Simulation summary

According to PBEsol, Ge5Si3C6 [Cm] (+2% biaxial strain in the (001) plane) (remark: doubtful: two programs disagree under PBEsol) has an E(ε) − E(0) of 8.173 meV/atom.

Measurements on Co1 Mn2 Sn1 (F-43m) find a saturation moment per atom of 0.745 μB (polycrystal, 5 K, SQUID). According to LAK, Co1 Mn2 Sn1 [No. 216] has a net spin moment of 2.3 μB per atom.

At the HSE06 level, B2 Co2 La1 [No. 139] (remark: doubtful: it includes the strain energy of another functional's geometry) shows a formation enthalpy of -0.3 eV atom⁻¹.

According to r2SCAN, As4 Cd1 Ge2 Sr1 [No. 1] has a direction-averaged hole mass mh (harmonic mean) of 0.622 m_0.

At the PBEsol level, Ba1 Nb3 O8 [No. 11] shows a formation enthalpy of -2.8 eV atom⁻¹.

According to r2SCAN, Al1 Ga2 In4 P7 [No. 160] (-0.5% uniaxial strain parallel to [11̄00]) has an a-axis lattice constant of 4.024 angstrom, a lattice constant c of 69.54 angstrom, a crystal density of 4.289 g/cm^3, an average nearest-neighbor distance of 2.426 angstrom, a minimum first-shell coordination distance d_min of P of 2.354 angstrom and a maximum first-shell bond length around phosphorus of 2.560 angstrom.

According to SG4, Ba4Bi2S [I4/mmm] (at 3 GPa) has a volume of 40 Å3/atom.

At the SG4 level, Sn3 Ta5 [No. 140] (remark: doubtful: it includes the strain energy of another functional's geometry) shows a formation enthalpy of -0.1 eV atom⁻¹.

At the SevenNet-0+D3(BJ) (machine-learned potential) level, CH₄N₂O [No. 129] shows a G_VRH of 6.22 GPa, a VRH Young's modulus of 17.06 GPa, an elastic stiffness constant C11 of 35.55 GPa, an elastic stiffness constant C12 of 13.44 GPa, an elastic stiffness constant C13 of 14.39 GPa and an elastic stiffness constant C33 of 44.88 GPa.

According to r2SCAN, In3 Rh4 Sc1 [No. 47] has a volume of 16 Å3/atom.

According to PBEsol, HfPt2S6 [C2/m] (remark: doubtful: it includes the strain energy of another functional's geometry) has a formation enthalpy of -0.8 eV atom⁻¹.

According to r2SCAN, Cr1 O4 Zn2 [No. 15] (fixed Zn₂WO₄ cell) has a direction-averaged hole mass mh (harmonic mean) of 2.989 m_0 and a largest on-site spin moment of 1.840 μB.